Calculated properties

Crystal  Space group  Case  Theory  Result  measured
Hf₂Zr₃TaN₆  P3m1, trigonal  ε_biax = -1.5% in the (0001) plane  r2SCAN  lattice constant a 3.080 Å; lattice constant c 16.59 Å; density 10.92 g/cm³; mean distance to the nearest neighbour 2.234 Å; shortest distance from N to its first shell of neighbours 2.211 Å; longest distance from N to its first shell of neighbours 2.311 Å  -
MnAl6  Cmcm  -  PBE  lattice constant a 7.525 Å; lattice constant b 6.454 Å; lattice constant c 8.845 Å; density 3.353 g/cm³; mean distance to the nearest neighbour 2.503 Å; shortest distance from Al to its first shell of neighbours 2.431 Å  a = 7.552, b = 6.498, c = 8.87 Å (on the paper's own axes), density = 3.3065 g/cm³ (single crystal, contains slight Zn, Zn0.03Mn0.96Al6, X-ray density)
CsGaOSe  Pmm2, orthorhombic  -  PBEsol  lattice constant a 3.405 Å; lattice constant b 4.039 Å; lattice constant c 7.262 Å; density 4.948 g/cm³; mean distance to the nearest neighbour 2.287 Å  -
WMoSTe₃  P3m1, trigonal  +2% axial strain in the [11-20] direction  rev-vdW-DF2  lattice constant a 3.442 Å; lattice constant c 13.62 Å; density 8.160 g/cm³; mean distance to the nearest neighbour 2.629 Å; shortest distance from S to its first shell of neighbours 2.457 Å; longest distance from S to its first shell of neighbours 2.474 Å  -
Li₄SnCO₆  C2, monoclinic  under 16 GPa pressure  r2SCAN  lattice constant a 9.136 Å; lattice constant b 5.253 Å; lattice constant c 5.352 Å; density 3.951 g/cm³; mean distance to the nearest neighbour 1.635 Å  -
potarite (PdHg)  P4/mmm, tetragonal  -  PBEsol  lattice constant a 3.023 Å; lattice constant c 3.734 Å; density 14.94 g/cm³; mean distance to the nearest neighbour 2.838 Å  a = 3.027, c = 3.697 Å (296 K, powder XRD), density = 15.03 g/cm³ (potarite)
Ta2O5  Cmmm  -1.5% uniaxial strain along [001]  PBE  lattice constant a 3.866 Å; lattice constant b 13.12 Å; lattice constant c 3.819 Å; density 7.577 g/cm³; mean distance to the nearest neighbour 1.935 Å; shortest distance from O to its first shell of neighbours 1.910 Å  unstrained Ta2O5 (phase not stated): density = 8.02 g/cm³
Ge₃Si₅C₅Sn₃  P3m1, trigonal  +1% axial strain in the [1-100] direction  rev-vdW-DF2  lattice constant a 3.395 Å; lattice constant c 26.62 Å; density 4.872 g/cm³; mean distance to the nearest neighbour 2.085 Å; shortest distance from C to its first shell of neighbours 1.857 Å; longest distance from C to its first shell of neighbours 2.214 Å  -
SnWO₅  Pmm2, orthorhombic  under 8 GPa pressure  r2SCAN  lattice constant a 3.776 Å; lattice constant b 13.20 Å; lattice constant c 3.778 Å; density 6.747 g/cm³; mean distance to the nearest neighbour 1.869 Å; shortest distance from O to its first shell of neighbours 1.772 Å  -
Ga₂AlInO₆  R3, rhombohedral  ε_biax = -2% in the (0001) plane  PBE  lattice constant a 5.040 Å; lattice constant c 13.85 Å; density 6.167 g/cm³; mean distance to the nearest neighbour 1.933 Å; shortest distance from Ga to its first shell of neighbours 1.930 Å; longest distance from Ga to its first shell of neighbours 2.100 Å  -
pre-perovskite PbTiO₃  -  -  PBE  lattice constant a 12.68 Å; lattice constant c 3.798 Å; density 6.591 g/cm³; mean distance to the nearest neighbour 1.931 Å; shortest distance from O to its first shell of neighbours 1.782 Å; longest distance from O to its first shell of neighbours 1.965 Å  a = 12.385, c = 3.82 Å (293 K, diffraction); PbTiO3 (P4mm): density = 7.9 g/cm³ (single crystal)
Al₂Zr₂O₇  C2/m, monoclinic  under 12 GPa pressure  r2SCAN  lattice constant a 7.480 Å; lattice constant b 6.899 Å; lattice constant c 4.996 Å; density 4.629 g/cm³; mean distance to the nearest neighbour 1.797 Å; shortest distance from Al to its first shell of neighbours 1.709 Å  -
MnFeNi₂  Pmmm, orthorhombic  ε_biax = -1% in the (100) plane  PBE  lattice constant a 2.647 Å; lattice constant b 3.397 Å; lattice constant c 5.204 Å; density 8.099 g/cm³; mean distance to the nearest neighbour 2.510 Å; shortest distance from Mn to its first shell of neighbours 2.528 Å  -
Ta₅NbV₂C₈  P2/m, monoclinic  +1.5% axial strain in the [100] direction  r2SCAN  lattice constant a 6.318 Å; lattice constant b 3.110 Å; lattice constant c 8.780 Å; density 11.51 g/cm³; mean distance to the nearest neighbour 2.184 Å; shortest distance from Nb to its first shell of neighbours 2.204 Å  -
CsYO2  P63/mmc  at 4.5 GPa  PBEsol  lattice constant a 3.454 Å; lattice constant c 13.23 Å; density 6.165 g/cm³; mean distance to the nearest neighbour 2.454 Å; shortest distance from Cs to its first shell of neighbours 2.966 Å; longest distance from Cs to its first shell of neighbours 2.966 Å  -
Ag₂Zr₂CrF₁₄  C2, monoclinic  -  PBE+U  lattice constant a 9.093 Å; lattice constant b 6.912 Å; lattice constant c 9.407 Å; β of the conventional cell 92.20 °  -
HfPtSe₄  P2/m, monoclinic  ε_biax = +1% in the (100) plane  PBE+D3(BJ)  lattice constant a 5.839 Å; lattice constant b 3.778 Å; lattice constant c 6.162 Å; density 8.428 g/cm³; mean distance to the nearest neighbour 2.578 Å; shortest distance from Se to its first shell of neighbours 2.550 Å  -
ordered InP₀.₅As₀.₅  P-4m2, tetragonal  under 4 GPa pressure  PBE  lattice constant a 4.203 Å; lattice constant c 5.942 Å; density 5.309 g/cm³; mean distance to the nearest neighbour 2.559 Å  -
VO₂(B)  C2/m, monoclinic  -  PBE  lattice constant a 12.02 Å; lattice constant b 3.724 Å; lattice constant c 6.425 Å; density 4.004 g/cm³; mean distance to the nearest neighbour 1.815 Å; β of the conventional cell 106.9 °  a = 12.03, b = 3.69, c = 6.42 Å (powder, on the paper's own axes), density = 4.05 g/cm³ (VO2(B))
NbVN₂  Pmm2, orthorhombic  ε_biax = +1.6% in the (001) plane  PBE  lattice constant a 2.820 Å; lattice constant b 2.913 Å; lattice constant c 4.899 Å; density 7.090 g/cm³; mean distance to the nearest neighbour 2.151 Å; shortest distance from N to its first shell of neighbours 2.124 Å  -
CdZn3S4  P3m1  -  PBE  lattice constant a 3.925 Å; lattice constant c 12.96 Å; density 4.194 g/cm³; mean distance to the nearest neighbour 2.379 Å  -
TaVO₅  I4mm, tetragonal  under 4 GPa pressure  PBEsol  lattice constant a 5.058 Å; lattice constant c 8.965 Å; density 4.515 g/cm³; mean distance to the nearest neighbour 1.779 Å; shortest distance from Ta to its first shell of neighbours 1.852 Å; longest distance from Ta to its first shell of neighbours 1.904 Å  -
NaGe₃P₃  Pmc2₁, orthorhombic  -  LDA  lattice constant a 3.592 Å; lattice constant b 8.177 Å; lattice constant c 10.20 Å; density 3.701 g/cm³; mean distance to the nearest neighbour 2.410 Å  a = 3.628, b = 8.407, c = 10.332 Å (93 K, diffraction, on the paper's own axes)
Pb₃Zr₂TiO₉  Amm2, orthorhombic  ε_biax = -1% in the (001) plane  PBE  lattice constant a 4.052 Å; lattice constant b 5.761 Å; lattice constant c 18.09 Å; density 7.833 g/cm³; mean distance to the nearest neighbour 2.059 Å; shortest distance from Zr to its first shell of neighbours 1.991 Å  -